Measurements on SrO (rock salt, Fm-3m) find a formation enthalpy of -141 kcal/mol. GGA-PBEsol predicts that SrO in P6_3/mmc (initial symmetry P63/mmc) has an energy of formation of -2.75 eV per atom.
As measured, unstrained Sn (α (gray tin), Fd-3m) has a band gap of 0.0 eV (zero-gap). LAK predicts that alpha-Sn (biaxial ε∥ = +1%, (001) plane) has a calculated band gap of 0.00 eV.
BLYP predicts that hexagonal MoP has an energy of formation of -0.51 eV per atom.
In the lab, InAs (F-43m) shows a Poisson's ratio of 0.3, a longitudinal speed of sound of 4.2 km/s and a transverse speed of sound of 2.35 km/s. In the lab, InAs (sphalerite, F-43m) shows a microindentation hardness of 330 kgf/mm² and a Debye temperature of 249 K (0 K). GGA-PBE gives wurtzite InAs in P63mc an elastic constant C44 of 20.49 GPa, a Poisson's ratio (Hill average) of 0.284, a Vickers hardness (empirical estimate) of 3.690 GPa, a longitudinal speed of sound in a polycrystal of 3.901 km/s, a transverse speed of sound in a polycrystal of 2.144 km/s and an elastic Debye temperature of 229.9 K.
GGA-PBE gives Cd7S5Se2 in R3m (biaxial ε∥ = -1.5%, (0001) plane) a strain normal to the (0001) plane of 1.257 %.
CHGNet 0.3.0 (machine-learned potential) gives mu-phase Ta7Fe6 (biaxial ε∥ = +1.6%, (0001) plane) a volume of 14.8 Å³ per atom.
GGA-PBE predicts that rock-salt ScS in Fm-3m has a density of states within about 0.2 eV of the Fermi level of 0.546 states/eV per atom, a mean Fermi velocity of 7.119 10⁵ m/s, a shear modulus (Hill average) of 53.52 GPa, a Young's modulus (Hill average) of 136.2 GPa, an elastic constant C11 of 237.1 GPa and an elastic constant C12 of 31.23 GPa.
PET-OMAD-S (machine-learned potential) gives ordered In0.25Al0.75N in Cm (under uniaxial strain of -1% in the [001] direction) a volume of 11.6 Å³ per atom.
Experiment gives Ni3Fe (Pm-3m) a volume of 11.14 Å³/atom (diffraction). MACE-MPA-0 (machine-learned potential) predicts that L12 Ni3Fe in Pm-3m has a volume of 11.2 Å³ per atom.
LDA predicts that rhombohedral NaNiO2 has a net moment of 0.25 μB per atom.
r²SCAN gives MgCuO2 in P-6m2 (biaxial ε∥ = +2%, (0001) plane) a lattice constant a of 3.575 Å, a lattice constant c of 4.019 Å, a density of 4.473 g/cm³ and a strain normal to the (0001) plane of -1.239 %.
GGA-PBEsol predicts that CoNi3Si4 in Pm ((010) plane strained biaxially by +3%, remaining dimensions unchanged) has a density of states within about 0.2 eV of the Fermi level of 0.288 states/eV per atom, an energy relative to the unstrained cell of 24.30 meV/atom and a mean in-plane stress, positive in tension of 10.55 GPa.
MACE-MPA-0 (machine-learned potential) gives K6CO in P-6m2 an energy of formation of 0.32 eV per atom.
Experimentally, Ag2Se (P212121) has a volume of 19.80 Å³/atom (diffraction). MACE-MPA-0 (machine-learned potential) predicts that Ag2Se in Cmce has a volume of 21.4 Å³ per atom.
LAK predicts that Na2In3Sn2Pb in Pmmm has a density of states at the Fermi level of 0.484 states/eV per atom.
GGA-PBE gives SiO2 in I4/mmm (pressurized to 12 GPa) a hole mass (harmonic mean over directions) of 1.701 m_e.
GGA-PBE predicts that ordered Ba0.5Sr0.5VO3 in P-6m2 has a density of 5.209 g/cm³, a mean distance to the nearest neighbour of 2.126 Å, a lattice constant a of 5.734 Å, a lattice constant c of 4.734 Å and a mean distance from the Sr site to its 12 nearest neighbours of 2.912 Å.
r²SCAN predicts that double perovskite Y2NiRuO6 has a largest spin moment on one atom of 1.580 μB.
PET-OMat-S (machine-learned potential) predicts that PbSi5Ge6 in P3m1 has an elastic constant C44 of 30.93 GPa.
Measurements on Rb3TiF7 (P4/mbm) find a = 8.202, c = 5.979 Å (diffraction). Measurements on Rb3TiF7 (phase not stated) find a density of 3.63 g/cm³. GGA-PBE gives Rb3TiF7 in P4/mbm a density of 3.489 g/cm³, a mean distance to the nearest neighbour of 2.265 Å, a lattice constant a of 8.300 Å, a lattice constant c of 6.041 Å and a mean distance from the Rb site to its first shell of neighbours of 3.032 Å.
Measurements on AlN (P63mc) find a volume of 10.43 Å³/atom (diffraction). PBEsol+D3(BJ) predicts that AlN in F-43m has a volume of 10.3 Å³ per atom.
GFN1-xTB (tight binding) predicts that an isolated sheet of MoS2 (biaxial in-plane strain ε = +1.5%) has an energy relative to the unstrained cell of 4.648 meV/atom and a mean in-plane stress, positive in tension of 1.551 N/m.
LDA predicts that ordered PbZr0.5Ti0.5O3 in P4/mmm (pressurized to 3 GPa) has a hole mass (harmonic mean over directions) of 0.382 m_e.
GGA-PBEsol gives PtCuTi in F-43m a lowest optical phonon at the zone centre (negative if imaginary) of 130.8 cm⁻¹.